{"formula": "FeAsS", "sg": "P21/c", "case": "(001) surface, 7.8 Å film", "xc": "PW91", "remark": "doubtful: it includes the strain energy of another functional's geometry", "E_surf [J/m2]": 1.32}
{"formula": "HfSnSe₃Te", "sg": "Cm, no. 8", "case": "2D sheet, 1L", "xc": "PBE+D3(BJ)", "E_f [eV/atom]": -0.62}
{"formula": "Mg2CdZn2O5", "sg": "R3m", "xc": "SevenNet-0 (machine-learned potential)", "GH [GPa]": 34.75, "Hill-averaged Young's modulus [GPa]": 94.50, "stiffness matrix element C11 [GPa]": 169.3, "stiffness matrix element C12 [GPa]": 82.38, "stiffness matrix element C13 [GPa]": 75.72, "stiffness matrix element C33 [GPa]": 206.4}
{"formula": "PtNiGeSi", "sg": "Pmn2₁, no. 31", "case": "(100) slab, 7.1 Å slab", "xc": "PBE", "workfunction [eV]": 4.71}
{"formula": "Ta₂WMo₂", "sg": "Fmmm, no. 69", "case": "(010) slab, 4.6 Å slab", "xc": "PBEsol", "electronic density of states near the Fermi level (within about 0.2 eV) [states/eV per atom]": 1.232}
{"formula": "Nb", "sg": "Im-3m", "case": "(110) surface, 11.7 Å film", "xc": "PBE", "electronic density of states near the Fermi level (within about 0.2 eV) [states/eV per atom]": 1.433}
{"formula": "La₃SiI₅", "sg": "P1̄, no. 2", "case": "(001) slab, 9.1 Å slab", "xc": "PET-MAD-S 1.6 (machine-learned potential)", "E_surf [J/m2]": 0.10}
{"formula": "Sn2GeSi5", "sg": "Pm", "xc": "GFN1-xTB (tight binding)", "volume per atom [Å^3/atom]": 24.5}
{"formula": "ordered Si₀.₂₅Ge₀.₇₅O₂", "sg": "C2, no. 5", "xc": "PBE", "volume per atom [Å^3/atom]": 15.6}
{"formula": "Ni2B", "sg": "I4/mcm", "case": "(101) surface, 8.1 Å film", "xc": "PBE", "electronic density of states near the Fermi level (within about 0.2 eV) [states/eV per atom]": 0.639}
{"formula": "Pb₃ZrTi₂O₉", "sg": "Pmm2, no. 25", "case": "neutral Pb vacancy (site 1 of 2), 30-atom supercell, elemental reference states", "xc": "LAK", "remark": "doubtful: it includes the strain energy of another functional's geometry", "formation energy [eV]": 5.01}
{"formula": "SnPbSi₄Ge₆", "sg": "C222, no. 21", "xc": "PBE", "theoretical E_gap [eV]": 0.00}
{"formula": "SnGeSi₂O₈", "sg": "P1, no. 1", "case": "B substitutional on Si (site 2 of 2), 1 in every 4 substituted", "xc": "r2SCAN", "lattice parameter a [angstrom]": 4.903, "unit-cell edge length b [angstrom]": 4.796, "unit-cell parameter c [angstrom]": 7.151, "mean dopant-site bond length (CN = 4) [angstrom]": 1.459, "ΔV/V (per-atom volumes) [%]": -7.398}
{"formula": "Hf₄S₂Se₃Te₃", "sg": "P3m1, no. 156", "case": "neutral Hf vacancy (site 4 of 4), 36-atom supercell", "xc": "r²SCAN+rVV10", "electronic density of states near the Fermi level (within about 0.4 eV) [states/eV per atom]": 0.135}
{"formula": "MnNiCl2I2", "sg": "Cm", "case": "sheet, 2 layers", "xc": "rev-vdW-DF2", "net spin moment [μB per atom]": 1.15}
{"formula": "face-centered cubic Au", "case": "substitutional Mn, 1 in every 27 substituted", "xc": "SevenNet-l3i5 (machine-learned potential)", "substitution energy [eV]": -0.03}
{"formula": "BaSi₂", "sg": "P6/mmm, no. 191", "case": "(112̄0) slab, 6.2 Å slab", "xc": "PBE+D3", "workfunction [eV]": 3.32}
{"formula": "ordered InSb₀.₅P₀.₅", "sg": "P3m1, no. 156", "xc": "r²SCAN+rVV10", "compression modulus [GPa]": 55}
{"formula": "CdZnGa₄O₈", "sg": "F4̄3m, no. 216", "case": "Pb substitutional on Ga, 1 in every 8 substituted", "xc": "PBEsol", "substitution energy [eV]": 3.72}
{"formula": "rutile GeO2", "sg": "P42/mnm", "xc": "PBE+D3(BJ)", "volume per atom [Å^3/atom]": 9.8, "lab value": "volume = 9.26 Å³/atom (diffraction)"}
{"formula": "ZnAl2P2I2", "sg": "Fmm2", "case": "sheet, 1 layer", "xc": "HSE06", "remark": "doubtful", "E_vac − E_CBM [eV]": 3.18}
{"formula": "ordered Ge₁.₅Sn₁.₅N₄", "sg": "C2, no. 5", "case": "neutral N vacancy (site 3 of 4), 28-atom supercell", "xc": "HSE06", "theoretical max. energy gap near EF [eV]": 1.177, "theoretical highest occupied to lowest unoccupied eigenvalue gap [eV]": 0.000}
{"formula": "MoSi2-type Hf₂Cu", "case": "(001) slab, 11.0 Å slab", "xc": "PBEsol", "E_surf [J/m2]": 2.76}
{"formula": "ZrN", "sg": "P6₃/mmc, no. 194", "xc": "PBE", "electronic density of states near the Fermi level (within about 0.2 eV) [states/eV per atom]": 0.271}